Simulation summary

Crystal & Symmetry & Case & experiment & Functional & Result \\
\hline
BaCdTe2 & Cmc21 & - & - & r2SCAN with independent particles and vdW-DF-cx's gap, where absorption reaches 1 per μm & photon energy at which absorption reaches 1 per μm 1.36 eV \\
H3HfTi & Cmmm & - & - & r2SCAN & highest vibration at Γ, without the longitudinal shift 1382 cm⁻¹; lowest optical vibration 118 cm⁻¹; frequency of H in step with its own copies 1230 cm⁻¹ \\
C49 HfSi2 & Cmcm & - & - & phonons alone in r2SCAN, at 300 K & mean free path of electrons at 300 K in r2SCAN 14.2 nm \\
AsCuO4Pb & P-1 & - & - & r2SCAN & density 6.34 g/cm³; energy above competing phases 4 meV/atom; cohesive energy 4.22 eV/atom \\
F2Na8Te3 & I-4m2 & - & - & r2SCAN & density 3.39 g/cm³; cohesive energy 2.97 eV/atom \\
LiSSe6SiY3 & P63 & - & - & r2SCAN & density 4.96 g/cm³; energy above competing phases 21 meV/atom; cohesive energy 4.77 eV/atom \\
Ca2Cu2Ga & Immm & - & - & r2SCAN & resistivity at 300 K of a square wire 8 nm wide in r2SCAN 17.0 μΩ cm \\
H2K5 & R-3m & - & - & phonons alone in r2SCAN, at 300 K & mean free path of electrons at 300 K in r2SCAN 49.7 nm \\
CrIS & P42/mmc & transition: Curie & - & r2SCAN+rVV10 fit to orders, Monte Carlo & Curie temperature by the fit to orders 129 K \\
B2SZr2 & P63/mmc & - & - & r2SCAN & resistivity at 300 K of a square wire 8 nm wide in r2SCAN 31.8 μΩ cm \\
Cs2H6MgSn & Fm-3m & - & - & r2SCAN & mean electron mass 0.35 m_e \\
CeCl6Cs2 & P-3m1 & - & volume = 32.48 Å³/atom (diffraction) & r2SCAN+rVV10 & volume 31.7 Å³/atom \\